DFT results

BaCdAg2Te2F2 in P4mm
functional: r²SCAN
density: 6.922 g/cm³
mean distance to the nearest neighbour: 2.712 Å
lattice constant a: 4.277 Å
lattice constant c: 9.950 Å
mean distance from the Cd site to its 4 nearest neighbours: 2.539 Å

C6H4S4 in P21/c, at 6 GPa
functional: rVV10
volume: 11.1 Å³ per atom
experiment: C6H4S4 (P21/c) at ambient pressure: volume = 13.96 Å³/atom (150 K, diffraction)